When InAl2P3 [P3m1] is calculated with r²SCAN+D3(BJ), the cell volume per atom is 22 Å³ per atom. We ran PET-OMAD-S (machine-learned potential) on NbTa3 [Fm-3m, No. 225] and found that its cell volume per atom is 18 Å³ per atom. We ran PBEsol on CaCuP [P63/mmc] and found that its E_f is -0.9 eV per atom. When L12 Pt3In [Pm-3m] is calculated with revPBE, the near-Fermi-level density of states (DOS, window half-width ≈ 0.2 eV) is 0.791 states/eV per atom and the mean carrier speed at the Fermi energy is 3.778 10⁵ m/s. We ran PBE on MoNbCN [P3m1, No. 156] (remark: doubtful: it includes the strain energy of another functional's geometry) and found that its E_f is -0.6 eV per atom. When α-Al2ZnS4 is calculated with LDA, the hole effective mass (harmonic mean over directions) is 0.599 m0. We ran PBEsol on zinc-blende InP (-2% axial strain in the [111] direction) and found that its softest optical mode frequency at q = 0 (negative if unstable) is 298.6 1/cm. When rock-salt BaS is calculated with PBEsol, the c44 is 18.48 GPa, the Poisson's ratio from the Hill-averaged bulk and shear moduli is 0.261, the longitudinal wave speed cL in a polycrystal is 4.308 km/s, the isotropic aggregate VS is 2.451 km/s and the Debye temperature from elastic wave velocities is 255.8 K. We ran PBEsol on argutite (GeO2) (+1% (001) biaxial strain) and found that its cell volume per atom is 10 Å³ per atom. Experimentally, unstrained GeO2 (P42/mnm) has a volume of 9.23 Å³/atom (diffraction). We ran PBEsol on full-Heusler GaFe2V (remark: without LO-TO splitting) and found that its highest Γ-point phonon frequency is 305 1/cm. We ran r2SCAN on SrRh2 [Fd-3m] and found that its cell volume per atom is 19 Å³ per atom. When LiSr [Pm-3m, No. 221] is calculated with PBEsol, the near-Fermi-level density of states (DOS, window half-width ≈ 0.2 eV) is 1.050 states/eV per atom, the mean carrier speed at the Fermi energy is 4.585 10⁵ m/s, the Drude plasma energy ħω_p averaged over directions is 4.638 eV and the product of resistivity and electron mean free path, averaged over directions is 12.45 10⁻¹⁶ Ω m². When TaWMoC2 [R3m] is calculated with r2SCAN, the product of resistivity and electron mean free path along the c direction is 12.79 10⁻¹⁶ Ω m². We ran MS2 on AlB3N4 [P-43m, No. 215] and found that its electron effective mass is 0.40 m0. We ran LDA on AlGa2Sb3 [P3m1, No. 156] and found that its cell volume per atom is 28 Å³ per atom. We ran PBEsol on HfSiC2 [P-4m2, No. 115] (+1.5% (001) biaxial strain) and found that its cell volume per atom is 13 Å³ per atom.